[HISS] monoclinic NbZrO₄ (No. 12): computed minimum direct band gap = 1.876 eV
[DFT-HSE06] orthorhombic Mg₂SiO₄ (001) surface (No. 70), 8.1 Å thick film: computed minimum direct band gap = 4.918 eV; vs measured: bulk Mg2SiO4 (forsterite, Pnma): band gap 8.7 eV (300 K, normal-incidence specular reflectance)
[optB88-vdW] trigonal Ga₂InN₂As (112̄0) surface (No. 156), 3.6 Å thick film: computed minimum direct band gap = 2.056 eV
[DFT (LDA)] tetragonal ZnSe (100) surface (No. 136), 10.3 Å thick film: computed minimum direct band gap = 1.931 eV; vs measured: bulk ZnSe (F-43m): band gap 2.6 eV (0 K)
[DFT (LDA)] monoclinic CaSb₂F₁₂ (No. 5): computed minimum direct band gap = 4.581 eV
[HISS] tetragonal SnPb₃Se₄ (110) surface (No. 123), 15.1 Å thick film: computed minimum direct band gap = 0.829 eV
[r2SCAN+SOC] Ba4PoI4 (C2/m), (110) surface, 9.2 Å film: computed minimum direct band gap = 0.259 eV
[DFT-r2SCAN] rhombohedral LuYO₃ (0001) surface (No. 148), 9.9 Å thick film: computed minimum direct band gap = 2.925 eV
[HISS+SOC] tetragonal InNa₄Br₅ (001) surface (No. 87), 12.2 Å thick film: computed minimum direct band gap = 4.340 eV
[DFT-HSE06] trigonal Ag₂SrTe₂ (112̄0) surface (No. 164), 11.6 Å thick film: computed minimum direct band gap = 1.903 eV
[HSEsol] h-BN (P63/mmc), sheet, 3 layers: computed minimum direct band gap = 6.023 eV; vs measured: BN (hexagonal (h-BN), P63/mmc): smallest direct gap 6.4 eV (film, 300 K, photocurrent spectroscopy)
[rev-vdW-DF2] orthorhombic Ca₃BaGe₂ (110) surface (No. 26), 8.6 Å thick film (remark: doubtful: the gap is so narrow that the bands may be crossed or inverted): computed minimum direct band gap = 0.096 eV
[DFT-r2SCAN] triclinic CdGe₂O₅ (No. 2): computed minimum direct band gap = 2.598 eV
[N12-SX] orthorhombic GaBiO₃ (001) surface (No. 62), 10.8 Å thick film (remark: doubtful: the cells may differ in a second way, such as a distortion that only some of them made, so their differences needn't come from the stated change): computed minimum direct band gap = 3.749 eV
[HISS] Sb6Se4Te5 (C2/m), sheet, 2 layers: computed minimum direct band gap = 0.552 eV
[DFT-HSE06] rhombohedral AlGa₃As₃Sb (112̄0) surface (No. 160), 10.2 Å thick film: computed minimum direct band gap = 1.489 eV
[DFT-r2SCAN] orthorhombic BiLi₉Sb₂ (001) surface (No. 71), 6.9 Å thick film: computed minimum direct band gap = 0.785 eV
[optB88-vdW] monoclinic Al₂GaIn₂As₅ (No. 5): computed minimum direct band gap = 0.747 eV
[DFT-HSE06] tetragonal SrS₃ (100) surface (No. 113), 10.0 Å thick film: computed minimum direct band gap = 2.330 eV
[r2SCAN+D3(BJ)-ATM] Zr2N2O (C2/m), (001) surface, 12.2 Å film: computed minimum direct band gap = 2.495 eV
[HSE06+D3(BJ)] rhombohedral BSe (No. 166), 2D form, layer number N = 1: computed minimum direct band gap = 4.348 eV
[HISS+SOC] CuInTe2 (Pmn21), (100) surface, 8.8 Å film: computed minimum direct band gap = 1.458 eV; vs measured: bulk CuInTe2 (I-42d): band gap 0.95 eV
[r2SCAN+D3(BJ)] cubic AuBa₂Sb (110) surface (No. 225), 11.5 Å thick film: computed minimum direct band gap = 0.766 eV
[DFT-HSE06] rhombohedral CuGePS (112̄0) surface (No. 160), 3.7 Å thick film: computed minimum direct band gap = 2.117 eV
[HISS+SOC] monoclinic RhSbSe₄ (No. 12), 2D form, 4-layer: computed minimum direct band gap = 1.484 eV
[DFT-HSE06] tetragonal Sr₃BaSb₂O (No. 107): computed minimum direct band gap = 1.397 eV
[HSE12s] orthorhombic InSn₂SbSe₅ (No. 36): computed minimum direct band gap = 1.370 eV
[DFT-HSE06] triclinic TiCsSeS₂ (110) surface (No. 2), 3.4 Å thick film (remark: doubtful: the k-mesh, or the interpolation on it, may be too coarse): computed minimum direct band gap = 0.501 eV
[HSE06+D3] BiInTe3 (P21/m), sheet, 2 layers: computed minimum direct band gap = 1.107 eV
[DFT-HSE06] orthorhombic AlIn₂NP₂ (010) surface (No. 44), 3.9 Å thick film: computed minimum direct band gap = 1.354 eV
[DFT-HSE06] monoclinic ScBaTe₃ (No. 12): computed minimum direct band gap = 1.765 eV, harmonic mean of the directional hole effective masses = 0.930 m0
[GW (G0W0@r2SCAN)] trigonal ZnMgS₂ (112̄0) surface (No. 156), 3.9 Å thick film: computed minimum direct band gap = 6.124 eV